First-principles data

monoclinic Ga2STe2 (space group C2/m) by r2SCAN+D3(BJ) -> lattice constant a 15.15 Å, unit-cell parameter b 4.059 Å, length of lattice vector c 11.16 Å, D_calc 4.691 g/cm3, average nearest-neighbor distance ⟨d_NN⟩ 2.388 Å, lattice angle β of the conventional cell 118.3 deg
AsOF (space group Cc), +1% biaxial strain in the (100) plane by HSE06+D3 -> lattice constant a 4.620 Å, unit-cell parameter b 9.950 Å, length of lattice vector c 4.636 Å, D_calc 3.430 g/cm3, average nearest-neighbor distance ⟨d_NN⟩ 1.774 Å, minimum first-shell distance around F 1.779 Å
alpha-carbon tetrafluoride (space group C2/c), P = 2 GPa by HSE06+D3 -> lattice constant a 8.120 Å, unit-cell parameter b 4.050 Å, length of lattice vector c 7.873 Å, D_calc 2.577 g/cm3, average nearest-neighbor distance ⟨d_NN⟩ 1.324 Å, minimum first-shell distance around F 1.323 Å; vs expt.: CF4 (C2/c): a = 8.435, b = 4.32, c = 8.48 Å (diffraction, on the paper's own axes)
orthorhombic Zr4In2AlGa (space group Cmmm), +1% isotropic strain within the (001) plane by r²SCAN -> lattice constant a 6.232 Å, unit-cell parameter b 8.690 Å, length of lattice vector c 12.29 Å, D_calc 6.901 g/cm3, average nearest-neighbor distance ⟨d_NN⟩ 3.061 Å, minimum first-shell distance around Zr 3.059 Å
rhombohedral TiSn3S8 (space group R-3m), +2% isotropic strain within the (11-20) plane by r²SCAN -> lattice constant a 7.464 Å, length of lattice vector c 17.84 Å, D_calc 3.882 g/cm3, average nearest-neighbor distance ⟨d_NN⟩ 2.521 Å, minimum first-shell distance around Ti 2.481 Å, first-shell Ti bond distance (max.) 2.491 Å
In4SeS (space group R-3m) by r²SCAN -> lattice constant a 4.032 Å, length of lattice vector c 67.86 Å, D_calc 5.947 g/cm3, average nearest-neighbor distance ⟨d_NN⟩ 2.876 Å, minimum first-shell distance around In 2.805 Å, first-shell In bond distance (max.) 3.261 Å
HfTi2PdNi3P4 (space group Pm), at 4 GPa by r²SCAN -> lattice constant a 6.100 Å, unit-cell parameter b 3.596 Å, length of lattice vector c 6.941 Å, D_calc 7.423 g/cm3, average nearest-neighbor distance ⟨d_NN⟩ 2.323 Å, minimum first-shell distance around Ni 2.211 Å
PbSiGe2 (space group Amm2), +1.6% uniaxial strain along [100] by r²SCAN -> lattice constant a 4.210 Å, unit-cell parameter b 8.399 Å, length of lattice vector c 11.90 Å, D_calc 6.004 g/cm3, average nearest-neighbor distance ⟨d_NN⟩ 2.494 Å, minimum first-shell distance around Si 2.404 Å